First-principles data

According to SevenNet-l3i5 (machine-learned potential), Y<sub>2</sub>Fe<sub>2</sub>In (Cmmm) ((010) biaxial strain, ε = +0.8%) has a volume of 21.4 Å³/atom.
According to HSE06 hybrid DFT, Hf<sub>2</sub>NbAl (Cmcm) (under uniaxial strain of -3% in the [001] direction) has a volume of 19.2 Å³/atom.
At the DFT (PBEsol) level, wurtzite-derived zinc silicon nitride shows a volume of 10.3 Å³/atom.
According to HSE06 hybrid DFT, TaCo2Al5 (I4/mmm) (at 1.5 GPa) has a volume of 13.3 Å³/atom.
In experiments on SnO (P4/nmm), the volume is 17.46 Å³/atom (diffraction). At the r2SCAN+rVV10 level, SnO (I4/m) shows a volume of 21.2 Å³/atom.
As measured, LaIrSi (P213) at ambient pressure has a volume of 21.47 Å³/atom (diffraction). According to OFR2, LaIrSi (P213) (at 2 GPa) has a volume of 21.2 Å³/atom.
In the lab, SrZn2Sb2 (P-3m1) shows a volume of 27.06 Å³/atom (diffraction). According to r2SCAN meta-GGA, SrZn<sub>2</sub>Sb<sub>2</sub> (P-3m1) has a volume of 27.3 Å³/atom.
At the HSEsol level, Sr<sub>2</sub>Pt<sub>3</sub>LiAs<sub>4</sub> (P-4m2) shows a volume of 19.3 Å³/atom.